Calculated properties

## Hg2Cd5S6Te [R3m]
PBE+D3 results
remark: without LO-TO splitting
top zone-centre optical mode: 292 cm⁻¹

## lonsdaleite (C) [P63/mmc]
rSCAN results
remark: without LO-TO splitting
top zone-centre optical mode: 1335 cm⁻¹
observed: C (diamond, Fd-3m): highest zone-centre phonon = 1332 cm⁻¹ (single crystal, T2g, Raman)

## orthorhombic InGaPSb [Pmm2], under biaxial strain of +2.4% in the (100) plane, other dimensions fixed
SevenNet-l3i5+D3(BJ) (machine-learned potential) results
remark: without LO-TO splitting
top zone-centre optical mode: 319 cm⁻¹

## tetragonal HfSiO4 [P-4m2]
PBE results
remark: without LO-TO splitting
top zone-centre optical mode: 752 cm⁻¹
observed: HfSiO4 (I41/amd): highest zone-centre phonon = 1018 cm⁻¹ (Raman spectroscopy)

## rhombohedral CrMoC2 [R-3m]
SevenNet-l3i5 (machine-learned potential) results
remark: without LO-TO splitting
top zone-centre optical mode: 648 cm⁻¹

## tetragonal YIn4N5 [I4/mmm]
PBEsol results
remark: without LO-TO splitting
top zone-centre optical mode: 559 cm⁻¹

## CuAu-ordered GaSb0.5As0.5
AM05 results
remark: without LO-TO splitting
top zone-centre optical mode: 237 cm⁻¹

## hexagonal ReB2, -2% strain applied along the [1-100] axis
PBEsol results
remark: without LO-TO splitting
top zone-centre optical mode: 804 cm⁻¹

## rock-salt PbTe, +2.4% strain applied along the [001] axis
PBE results
remark: without LO-TO splitting
top zone-centre optical mode: 42 cm⁻¹
observed: unstrained PbTe (Fm-3m): highest zone-centre phonon = 31.7 cm⁻¹ (a transverse optical mode, at 300 K)

## tetragonal ordered Sc0.5In0.5N [P4/mmm], -1.5% strain applied along the [001] axis
PBE results
remark: without LO-TO splitting
top zone-centre optical mode: 519 cm⁻¹

## Ge
PBE results
remark: without LO-TO splitting
top zone-centre optical mode: 277 cm⁻¹
observed: highest zone-centre phonon = 300.5 cm⁻¹ (diamond cubic, 300 K, micro-Raman spectroscopy)

## Al2Cu [I4/mmm], at 9 GPa
PBEsol results
remark: without LO-TO splitting
top zone-centre optical mode: 322 cm⁻¹

## BiSbSe2Te, 2D slab, in-plane strain: +1%, biaxial
MACE-MPA-0 (machine-learned potential) results
remark: without LO-TO splitting
top zone-centre optical mode: 192 cm⁻¹

## monoclinic Sc2GeSiO7 [Cm]
SevenNet-l3i5 (machine-learned potential) results
remark: without LO-TO splitting
top zone-centre optical mode: 1038 cm⁻¹

## trigonal ordered Ge0.75Sn0.25 [P-3m1], under biaxial strain of -0.8% in the (0001) plane
SevenNet-l3i5 (machine-learned potential) results
remark: without LO-TO splitting
top zone-centre optical mode: 220 cm⁻¹

## anatase-type SnO2, under biaxial strain of +2.4% in the (001) plane, other dimensions fixed
r2SCAN results
remark: without LO-TO splitting
top zone-centre optical mode: 676 cm⁻¹
observed: unstrained SnO2 (rutile, P42/mnm): highest zone-centre phonon = 776 cm⁻¹ (B2g Raman)

## TeSe [P3221]
r²SCAN+rVV10 results
remark: without LO-TO splitting
top zone-centre optical mode: 181 cm⁻¹

## tetragonal Y2Sc2InN5 [I4/mmm]
PET-OMAD-S (machine-learned potential) results
remark: without LO-TO splitting
top zone-centre optical mode: 643 cm⁻¹

## cubic BeY3PS4 [P-43m]
PET-OMat-S (machine-learned potential) results
remark: without LO-TO splitting
top zone-centre optical mode: 600 cm⁻¹

## high-temperature cubic Ni3Sn
PBE results
remark: without LO-TO splitting
top zone-centre optical mode: 221 cm⁻¹

## GeSi3 [C2/m], at 2 GPa
r2SCAN results
remark: without LO-TO splitting
top zone-centre optical mode: 520 cm⁻¹
observed: Si0.75Ge0.25 (diamond-type random alloy, Fd-3m): highest zone-centre phonon = 502 cm⁻¹ (film, 300 K, Raman scattering)

## Hf3S5Se, 2D slab
r2SCAN results
remark: without LO-TO splitting
top zone-centre optical mode: 324 cm⁻¹

## orthorhombic CoAgCu [Imm2]
SevenNet-0 (machine-learned potential) results
remark: without LO-TO splitting
top zone-centre optical mode: 205 cm⁻¹

## Sr2ScTaO6 [C2/c], +1% biaxial strain in the (001) plane
PBEsol results
remark: without LO-TO splitting
top zone-centre optical mode: 816 cm⁻¹